Crystal & Space group & Case & observed & Method & Result \\
\hline
monoclinic Hg3S2Se & #9 & - & - & r2SCAN & a-axis lattice constant 7.359 Å; b 12.77 Å; lattice constant c 7.356 Å \\
Ga3AlP2Sb2 & Pmm2 & Hg substituting for Ga (site 2 of 3), 4.17% Hg & - & r2SCAN & a-axis lattice constant 4.070 Å; b 4.110 Å; lattice constant c 11.72 Å; average bond length at the dopant site (4 nearest neighbors) 2.647 Å; volume change per atom 0.459 % \\
tetragonal Nb2TiSb & #131 & - & - & r2SCAN & a-axis lattice constant 5.253 Å; lattice constant c 5.263 Å \\
ZnSnSbBi & R3m & - & - & r2SCAN & a-axis lattice constant 4.550 Å; lattice constant c 22.14 Å; D_calc 6.463 g/cc; nearest-neighbor distance averaged over all atoms 2.743 Å; minimum nearest-neighbour distance 2.678 Å \\
triclinic PoI4 & #2 & substitutional sulfur impurity at the iodine site (S_I) (2-fold site), substituted fraction x = 1/24 & - & r²SCAN+D3(BJ) & a-axis lattice constant 7.378 Å; b 8.153 Å; lattice constant c 7.948 Å; average bond length at the dopant site (2 nearest neighbors) 2.595 Å; volume change per atom -1.594 % \\
Zr2Al3 & Fdd2 & W substituting for Zr, 1 in 12 & - & r2SCAN & a-axis lattice constant 9.536 Å; b 13.81 Å; lattice constant c 5.528 Å; average bond length at the dopant site (13 nearest neighbors) 3.013 Å; volume change per atom -2.217 % \\
TiCu2Al & Fm-3m & Ru substituting for Ti, 1 in 8 & - & r2SCAN & a-axis lattice constant 5.967 Å; average bond length at the dopant site (8 nearest neighbors) 2.644 Å; volume change per atom -0.678 % \\
PrAlH6 & R-3m & - & a = 6.411, c = 6.212 Å (powder, diffraction refinement) & PBEsol & a-axis lattice constant 6.284 Å; lattice constant c 6.089 Å; D_calc 4.162 g/cc; nearest-neighbor distance averaged over all atoms 1.806 Å; minimum nearest-neighbour distance 1.733 Å \\
tetragonal ReSSe & #119 & substitutional bromine impurity at the sulfur site (Br_S), substituted fraction x = 1/8 & - & r2SCAN & a-axis lattice constant 6.883 Å; lattice constant c 9.740 Å; average bond length at the dopant site (3 nearest neighbors) 2.542 Å; volume change per atom 1.009 % \\
triclinic Zn8CdMgTe10 & #1 & - & - & r2SCAN & a-axis lattice constant 4.377 Å; b 7.563 Å; lattice constant c 18.13 Å \\
orthorhombic Au2Y7Te2 & #44 & substitutional selenium impurity at the tellurium site (Se_Te) (8-fold site), substituted fraction x = 1/6 & - & r2SCAN & a-axis lattice constant 4.051 Å; b 15.55 Å; lattice constant c 9.747 Å; average bond length at the dopant site (8 nearest neighbors) 3.124 Å; volume change per atom -1.053 % \\
chalcopyrite CdSiAs2 & - & substitutional manganese impurity at the silicon site (Mn_Si), 6.25% Mn doping & - & r2SCAN & a-axis lattice constant 5.918 Å; lattice constant c 10.97 Å; average bond length at the dopant site (4 nearest neighbors) 2.421 Å; volume change per atom 0.310 % \\
tetragonal AlInMg6 & #123 & substitutional cadmium impurity at the magnesium site (Cd_Mg) (next to 4 In and 8 Mg), substituted fraction x = 1/24 & - & r2SCAN & a-axis lattice constant 4.439 Å; lattice constant c 8.706 Å; average bond length at the dopant site (12 nearest neighbors) 3.142 Å; volume change per atom -0.112 % \\
orthorhombic CaSr5 & #59 & - & - & r2SCAN & a-axis lattice constant 6.216 Å; b 12.57 Å; lattice constant c 8.333 Å; D_calc 2.439 g/cc; nearest-neighbor distance averaged over all atoms 4.121 Å; minimum nearest-neighbour distance 4.114 Å \\
tetragonal Ta2NbV2C5 & #139 & - & - & r2SCAN & a-axis lattice constant 3.095 Å; lattice constant c 21.71 Å; D_calc 9.852 g/cc; nearest-neighbor distance averaged over all atoms 2.097 Å; minimum nearest-neighbour distance 1.991 Å \\
rhombohedral CuLaO3 & - & substitutional erbium impurity at the lanthanum site (Er_La), substituted fraction x = 1/8 & - & PBEsol & a-axis lattice constant 5.470 Å; lattice constant c 12.95 Å; average bond length at the dopant site (9 nearest neighbors) 2.526 Å; volume change per atom -0.793 % \\